Computed values

| Crystal | Space group | Method | ΔE_f [eV/atom] | experiment |
|---|---|---|---|---|
| K2Ti2O5 | C2/m | r²SCAN | -2.91 | - |
| tetragonal MnF4 | P43212 | r²SCAN+U | -2.41 | MnF4 (phase not stated): formation enthalpy -1108 kJ/mol (298 K) |
| hexagonal LaNiP | P63/mmc | r²SCAN | -1.28 | - |
| cubic YPtBi | F-43m | rev-vdW-DF2 | -1.04 | - |
| cubic Pd2CuZn | Fm-3m | r²SCAN | -0.42 | - |
| rhombohedral LaCrO3 | - | r²SCAN+U | -3.20 | LaCrO3 (Pnma): formation enthalpy -1536 kJ/mol (298.15 K, from solid-state cell emf measured at 875-1175 K) |
| monoclinic Tl3LaCu2Se4 | C2/m | r²SCAN+rVV10 | -0.81 | - |
| BeSb2 | I41/amd | r²SCAN+rVV10 | 0.01 | - |
| Au3HgBi2 | P-6m2 | r²SCAN | 0.02 | - |
| rhombohedral InSe | R3m | HSE06+D3 | -0.60 | formation enthalpy -118 kJ/mol (at 298 K) |
| rhombohedral Li2ScZrN3 | R3m | r²SCAN | -1.54 | - |
| rhombohedral Li3ZnSi | R3m | r²SCAN | -0.26 | - |